DFT results

Task: estimate the DFT-HSE06 result for SnSe2 in I-42d (-4.5% uniaxial strain along [110]).
Answer: mean atomic volume 33 Å^3/atom
When unstrained SnSe2 (P-3m1) is measured, the volume is 25.73 Å³/atom (diffraction).

Task: estimate the r²SCAN+rVV10 result for NiSr₂I₆ in C2/m.
Answer: mean atomic volume 35 Å^3/atom

Q: What does MACE-MPA-0 (machine-learned potential) give for Ge₄S₂SeTe in Cm (at 1 GPa)?
A: The mean atomic volume is 23 Å^3/atom.

Task: estimate the rev-vdW-DF2 result for PdNiReSe₆ in P312.
Answer: mean atomic volume 20 Å^3/atom

Task: estimate the DFT-HSE06 result for Cu₄TiAgPt₄ in Pmmm (at 5 GPa).
Answer: mean atomic volume 14 Å^3/atom

Task: estimate the DFT (LDA) result for Zn₂RuHf₃ in P4/mmm.
Answer: mean atomic volume 17 Å^3/atom

Q: What does DFT-r2SCAN give for NiCu₃ in Pmm2?
A: The mean atomic volume is 11 Å^3/atom.

Q: What does DFT-r2SCAN give for Al₃Ag₂ in I4/mmm?
A: The mean atomic volume is 17 Å^3/atom.

Task: estimate the GFN1-xTB (tight binding) result for Al₂PAs in P-4m2 (biaxial ε∥ = -2%, (110) plane).
Answer: mean atomic volume 21 Å^3/atom

Q: What does DFT-PBEsol give for Ga₂Mg₃O₆ in R3m?
A: The mean atomic volume is 11 Å^3/atom.

Q: What does rVV10 give for InGeS₃ in C2/m (biaxial ε∥ = -1%, (001) plane)?
A: The mean atomic volume is 23 Å^3/atom.

Task: estimate the DFT-PBEsol result for ZnMg₃O₄ in Pm-3m (at 10 GPa).
Answer: mean atomic volume 9 Å^3/atom

Q: What does AM05 give for HgMg₃Te₄ in P-43m?
A: The mean atomic volume is 34 Å^3/atom.

Task: estimate the LAK result for BaB₂HfO₆ in R-3.
Answer: mean atomic volume 13 Å^3/atom
When BaB2HfO6 (R3c) is measured, the volume is 13.00 Å³/atom (295 K, diffraction).

Q: What does DFT-r2SCAN give for CsRb2I3 in P-3m1?
A: The mean atomic volume is 53 Å^3/atom.

Q: What does Stillinger-Weber (force field) give for Zn₅CdTe₆ in P-4m2?
A: The mean atomic volume is 29 Å^3/atom.

Task: estimate the SevenNet-0 (machine-learned potential) result for Zr4Au3In in P4/mmm.
Answer: mean atomic volume 21 Å^3/atom

Q: What does DFT (LDA) give for Ta2MoZn in P4/mmm?
A: The mean atomic volume is 16 Å^3/atom.

Q: What does SevenNet-0 (machine-learned potential) give for Tl₂SrBa₂AsP₃ in Cm?
A: The mean atomic volume is 29 Å^3/atom.

Q: What does PET-OMAD-S (machine-learned potential) give for CuScS₂ in R-3m?
A: The mean atomic volume is 21 Å^3/atom.
When CuScS2 (P3m1) is measured, the volume is 18.40 Å³/atom (diffraction).

Task: estimate the DFT-PBEsol result for BSi₂As in I-42d (biaxial ε∥ = +1.5%, (001) plane).
Answer: mean atomic volume 16 Å^3/atom

Q: What does WC give for Ag₂PdI₆ in P-31m?
A: The mean atomic volume is 31 Å^3/atom.

Task: estimate the Stillinger-Weber (force field) result for CdS in P6₃mc (at 10 GPa).
Answer: mean atomic volume 22 Å^3/atom
As measured, CdS (F-43m) at ambient pressure has a volume of 24.81 Å³/atom (diffraction).

Q: What does WC give for Sc₂SbSe in R-3m?
A: The mean atomic volume is 22 Å^3/atom.

Task: estimate the PET-OMat-S (machine-learned potential) result for SiGe in Pnnm.
Answer: mean atomic volume 22 Å^3/atom

Q: What does PET-OMat-S (machine-learned potential) give for Nb₂WTa₂ in I4mm?
A: The mean atomic volume is 18 Å^3/atom.

Q: What does DFT-HSE06 give for NbTiC in I4₁md?
A: The mean atomic volume is 13 Å^3/atom.

Task: estimate the r²SCAN+SOC result for TaPt5 in Cmmm (at 2 GPa).
Answer: mean atomic volume 15 Å^3/atom

Q: What does DFT-PBEsol give for Na₂K₄PAs in P-6m2?
A: The mean atomic volume is 31 Å^3/atom.

Q: What does rigid-ion Morse (force field) give for Zn₂MgO₃ in I-4m2 (at 10 GPa)?
A: The mean atomic volume is 11 Å^3/atom.

Task: estimate the r²SCAN+rVV10+SOC result for Nb₈Te₃S in I4mm.
Answer: mean atomic volume 21 Å^3/atom

Task: estimate the DFT-r2SCAN result for Zr3SiSe in Cmcm.
Answer: mean atomic volume 21 Å^3/atom